DFT results

Measurements on unstrained Au2LaSi2 (I4/mmm) find a volume of 19.15 Å³/atom (diffraction). DFT-PBEsol predicts that Au2LaSi2 (I4/mmm) (-0.5% biaxial strain parallel to (001)) has a volume of 18.9 Å³ per atom. DFT-PBEsol gives Ge3Si11 (Imm2) an electron effective mass of 0.28 electron masses. PBE+U predicts that KCr3Si2O9 (Cmcm) has a volume of 12.8 Å³ per atom. MACE-MPA-0+D3(BJ) (machine-learned potential) predicts that Ga2In4P3Sb3 (Cm) (-0.8% biaxial strain parallel to (001)) has a volume of 27.6 Å³ per atom. DFT-PBEsol predicts that ordered Ga0.5Al0.5P (P3m1) (with the lattice vectors of GaAlAs2) has a shear modulus (Hill average) of 44.07 GPa, a Young's modulus (Hill average) of 101.9 GPa, an elastic constant C11 of 113.1 GPa, an elastic constant C12 of 22.29 GPa and an elastic constant C13 of 11.65 GPa. As measured, CdSe (P63mc) has a volume of 28.05 Å³/atom (diffraction). r2SCAN+D3(BJ) gives wurtzite cadmium(II) selenide a volume of 28.3 Å³ per atom. PET-MAD-S 1.6 (machine-learned potential) gives Ca3AsBr3 (Pm-3m) (with the lattice vectors of Ca3AsCl3) a longitudinal speed of sound in a polycrystal of 4.943 km/s, a transverse speed of sound in a polycrystal of 2.850 km/s and an elastic Debye temperature of 313.5 K. Experiment gives unstrained Cu2O (Pn-3m) a volume of 12.96 Å³/atom (diffraction). DFT-PBE gives Cu2O (dicopper oxide) (Pn-3m) (+1.5% biaxial strain parallel to (001)) a volume of 13.6 Å³ per atom. DFT-PBEsol predicts that Ni3CoSi8 (C2/m) (+0.5% [010] uniaxial strain) has a volume of 12.8 Å³ per atom. When unstrained FeCo (Pm-3m) is measured, the volume is 11.66 Å³/atom (diffraction). SevenNet-l3i5 (machine-learned potential) predicts that FeCo (P-6m2) (-0.5% biaxial strain parallel to (0001)) has a volume of 11.0 Å³ per atom. DFT-PBE gives orthorhombic nickel monogermanide (shear strain of +2.25% between the [001] and [010] directions) (remark: doubtful: the k-mesh, or the interpolation on it, may be too coarse) a density of states within about 0.2 eV of the Fermi level of 0.309 states/eV per atom. PBE+D3(BJ) gives 1T-platinum(IV) selenide a bulk modulus of 71 GPa.